| formula | space group | method | result | measured |
|---|---|---|---|---|
| V₂OF₃ | Amm2 | r2SCAN+U | formation energy from the elements -2.90 eV per atom | - |
| BeGaAsTe | Pca2₁ | DFT (r2SCAN) | average volume per atom 22.6 Å³/atom | - |
| NaOCN (sodium cyanate) | R3m | DD-r2SCANH | calculated bandgap energy 8.66 eV | - |
| Cu₄Au₂O₇ | C2 | hybrid DFT (HSE06) | calculated bandgap energy 0.43 eV | - |
| Cu3Co4O12 | Im-3 | DFT-PBE | largest atom-resolved magnetic moment 0.93 Bohr magnetons; net magnetization 0.38 T; magnitude of the spin polarization at the Fermi level 25 %; ferromagnetic stabilization energy relative to the lowest competing magnetic order 36 meV per magnetic atom | - |
| MnV2Te3 | P-3m1 | DFT (r2SCAN) | ρ 6.20 g/cm^3; energy of cohesion 3.74 eV per atom | - |
| MnBr₂ (manganese bromide) | P3̄m1 | r2SCAN+rVV10 | bipolar splitting 0.00 eV | - |
| Cu₂NiO₃ | Cccm | DFT (r2SCAN) | net spin moment 0.00 Bohr magnetons per atom | - |
| Lu2MgTiO6 | P21/c | DD-r2SCANH with spin-orbit coupling | excess of the smallest direct bandgap over the fundamental bandgap at the DD-r2SCANH level 0.15 eV | - |
| Y₇FeGe | Immm | DFT-PBE | net spin moment 0.09 Bohr magnetons per atom | - |
| LuPd₂Sb | Fm3̄m | DFT-PBE | average volume per atom 19.3 Å³/atom | - |
| CsGd2F7 | Cmmm | DFT (r2SCAN) | ρ 5.17 g/cm^3; energy of cohesion 5.60 eV per atom | - |
| BaFeO₂F | P4/mmm | DFT (r2SCAN) | largest atom-resolved magnetic moment 3.78 Bohr magnetons; net magnetization 0.00 T; ferromagnetic stabilization energy relative to the lowest competing magnetic order -184 meV per magnetic atom | BaFeO2F (6H hexagonal perovskite, P63/mmc): ordered moment = 3.65 μB (for Fe, 300 K, neutron powder diffraction) |
| La₂SbAs₂ | P4/nmm | DFT (r2SCAN) | average volume per atom 28.4 Å³/atom | - |
| Tl2HgSnS4 | I-42m | r2SCAN+rVV10 | ρ 6.98 g/cm^3; energy relative to the most stable decomposition products 15 meV per atom; energy of cohesion 3.09 eV per atom | density = 6.876 g/cm³ (tetragonal, calculated from X-ray cell) |
| Sc2CS | R-3m | hybrid DFT (HSE06) | calculated smallest direct gap 1.09 eV | - |
| Cs2ThI3Cl3 | R3m | hybrid DFT (HSE06) | calculated smallest direct gap 4.46 eV | - |
| ZrI | P4/nmm | rev-vdW-DF2 | formation energy from the elements -0.40 eV per atom | - |
| Mg₂Ga₂O₅ | C2/m | DFT (r2SCAN) | calculated bandgap energy 2.96 eV | - |
| Ni₇O₈ | Fm3̄m | DFT (r2SCAN) | largest atom-resolved magnetic moment 1.57 Bohr magnetons; net magnetization 0.00 T; ferromagnetic stabilization energy relative to the lowest competing magnetic order -168.1 meV per magnetic atom | - |
| PbSn₂F₆ | P1̄ | r2SCAN+rVV10 | calculated smallest direct gap 3.89 eV | - |
| PbBi2S4 | Pnma | r2SCAN+rVV10 | average volume per atom 25.0 Å³/atom | volume = 25.19 Å³/atom (diffraction) |
| LaGdAl₄ | F4̄3m | DFT (r2SCAN) | largest atom-resolved magnetic moment 7.33 Bohr magnetons; net magnetization 0.70 T; magnitude of the spin polarization at the Fermi level 32 %; ferromagnetic stabilization energy relative to the lowest competing magnetic order 18 meV per magnetic atom | - |
| AgGaCl6 | P2/c | r2SCAN+rVV10 | net spin moment 0.00 Bohr magnetons per atom | - |